DFT results

thallium(III) oxychloride (space group Pmmn, #59) was studied in HSE, where its calculated energy band gap equals 1.69 eV.
Measurements on Gd2Ti2O7 (Fd-3m) find an ordered moment of 6.7 μB (for Gd, give or take 0.1, the largest, on the ordered three quarters of sites, at 0.03 K, by neutron diffraction, on a powder). Within r²SCAN+U, Gd2Ti2O7 (space group Fd-3m) is found to have a max. atomic moment of 6.82 μB, a magnetic polarization J of 0.00 T and an energy of the lowest non-ferromagnetic order relative to the ferromagnetic state of -3 meV per magnetic atom.
Rh2Si2Sr (space group I4/mmm, #139) was studied in r²SCAN, where its mean atomic volume equals 18.0 Å^3/atom.
FeMn2O6 (space group P2_1/c, #14) was studied in r²SCAN+U, where its net magnetic moment μ equals 0.00 μ_B/atom.